DFT results

Crystal  Space group  System  expt.  Method  Mean atomic volume [Å³/atom]
Mo1 N2 Zr1  P-3m1, trigonal  under biaxial strain of +2% in the (11-20) plane  -  SevenNet-l3i5 (machine-learned potential)  12
Hg1 K4 P2  R-3m, rhombohedral  -  volume = 35.78 Å³/atom (diffraction)  LDA  33
cadmium germanium diphosphide chalcopyrite  -  -  volume = 22.15 Å³/atom (diffraction)  PBE+U  23
Al1 Ga1 P2  R3m, rhombohedral  under biaxial strain of -3.6% in the (0001) plane  -  GFN1-xTB (tight binding)  21
Ba3P  P63/mcm  at 6 GPa  -  LDA  31
Nb1 Pt1 Te4  P2/m, monoclinic  -  -  PBE+D3(BJ)  26
Cr2 Fe2 Ti1 Zr1  Amm2, orthorhombic  under biaxial strain of -3% in the (010) plane  -  PET-OMat-S (machine-learned potential)  13
Na1 S2 Yb1  R-3m, rhombohedral  uniaxial strain ∥ [0001]: +1%  unstrained Na1 S2 Yb1 (R-3m): volume = 22.07 Å³/atom (diffraction)  LAK  22